Calculated properties

HSEsol run on Ba2ZnSeO6 (Fm-3m), +2.4% uniaxial strain parallel to [001] finished: theoretical direct band gap = 1.037 eV
evGW@r²SCAN run on C7H8N4S (P21), at 2 GPa finished: theoretical direct band gap = 5.440 eV
DD-RSH-CAM run on ZrTiNi2Si2 (P-4m2), on the lattice of ZrTiPt2Si2 finished: theoretical direct band gap = 0.384 eV
MN12-SX run on rock-salt GaN finished: theoretical direct band gap = 4.192 eV [lab value: GaN (wurtzite, P63mc): band gap = 3.4 eV (at Γ)]
GW (G0W0@r²SCAN) run on C9H7N5 (P-1), at 1.5 GPa finished: theoretical direct band gap = 6.053 eV
r²SCAN0 run on calcium indium cadmium chloride (CaIn2CdCl6) (R3) finished: theoretical direct band gap = 5.458 eV
DFT-HSE06 run on Ga4As3Bi (P-43m), strained +1.5% in shear between [001] and [110] finished: theoretical direct band gap = 0.265 eV
revM06 run on SnSe2 (R-3m) finished: theoretical direct band gap = 2.851 eV [lab value: SnSe2 (P-3m1): smallest direct gap = 1.62 eV (optical measurement)]
DFT-HSE06 run on ordered Cd0.2Hg0.2Zn0.6Te (R3m) finished: theoretical direct band gap = 1.169 eV
DD-r²SCANH run on orthorhombic CaTiO3 (Pnma) finished: theoretical direct band gap = 4.372 eV [lab value: smallest direct gap = 3.5 eV (orthorhombic perovskite, Gamma-Gamma, approximate)]
DFT-HSE06 run on cesium scandium silver hydride (Cs2ScAgH6) (Fm-3m) finished: theoretical direct band gap = 3.627 eV
HSE06@PBE run on lanthanum yttrium lutetium oxide (La2Y3LuO9) (P3m1) finished: theoretical direct band gap = 5.777 eV